Compound & Symmetry & Case & Method & Remark & Result & measured \\
\hline
In3PSb2 & P3m1 & - & PET-OMAD-S (machine-learned potential) & - & formation enthalpy -0.1 eV atom⁻¹ & - \\
tetragonal RuIr & P4/mmm & superlattice with 1/1 periodicity & PBE+SOC & - & mean density of states in a window of roughly ±0.4 eV centred on E$_{F}$ 0.989 states/eV per atom & - \\
MoTe$_{2}$ & - & two-dimensional crystal, two stacked monolayers, same orientation, tellurium over hollow sites & HSE06 hybrid DFT & - & calculated min. direct gap 1.562 eV & - \\
WSTe & - & two-dimensional crystal, 180°-twisted bilayer with S in the hollow position & HSE06 hybrid DFT & - & calculated min. direct gap 0.821 eV & - \\
NiPdGeSi & Pm & 2 + 2 superlattice & PET-OMat-S (machine-learned potential) & - & atomic volume 14 Å^3/atom & - \\
HgZnSeTe & P3m1 & - & DFT (PBEsol) & - & atomic volume 28 Å^3/atom & - \\
orthorhombic ordered Si$_{0.5}$Ge$_{0.5}$ & Pmma & superlattice with 1/1 periodicity & Tersoff (force field) & - & atomic volume 21 Å^3/atom & - \\
monoclinic SbAsS$_{2}$I$_{2}$ & P2$_{1}$/m & superlattice with 2/2 periodicity & HSE06@PBE & - & calculated band-gap energy 1.6 eV & - \\
NbMoTiVSi4 & Pmm2 & 1 + 1 superlattice & r2SCAN meta-GGA & - & calculated band-gap energy 0.0 eV & - \\
rhombohedral ZnHgHf$_{2}$O$_{6}$ & R32 & superlattice with 1/1 periodicity & MACE-MPA-0 (machine-learned potential) & - & compression modulus 174 GPa & - \\
KNaH2O2 & Pm & - & RPBE & - & atomic volume 16 Å^3/atom & - \\
PtAu & P4/mmm & 3 + 3 superlattice & DFT (PBE) & - & mean density of states in a window of roughly ±0.4 eV centred on E$_{F}$ 0.852 states/eV per atom; intraband plasma frequency ω$_{p}$ (isotropic average) 5.617 eV; Drude plasma frequency for light polarized in the basal plane 6.064 eV; intraband plasma energy for polarisation parallel to the c axis 4.595 eV; ρ × λ (directional average) 8.194 10⁻¹⁶ Ω m²; ab-plane ρ × λ 7.064 10⁻¹⁶ Ω m² & - \\
monoclinic HfZrTiSnO$_{8}$ & P2 & superlattice with 1/1 periodicity & DFT (PBEsol) & - & atomic volume 13 Å^3/atom & - \\
rhombohedral LiBiTiSnO$_{6}$ & R3 & superlattice with 2/2 periodicity & DFT-LDA & doubtful: it includes the strain energy of another functional's geometry & formation enthalpy -2.3 eV atom⁻¹ & - \\
2H-BaMnO$_{3}$ & P6$_{3}$/mmc & - & DFT (PBE) & not the ground state & maximum site-projected spin moment 2.451 Bohr magnetons & ordered moment 1.31 μB (for Mn, 1.7 K, neutron powder diffraction) \\
trigonal ordered ZnTe0.25S0.25Se0.5 & P3m1 & superlattice, 2/2 stacking & PBE+D3 & - & atomic volume 23 Å^3/atom & - \\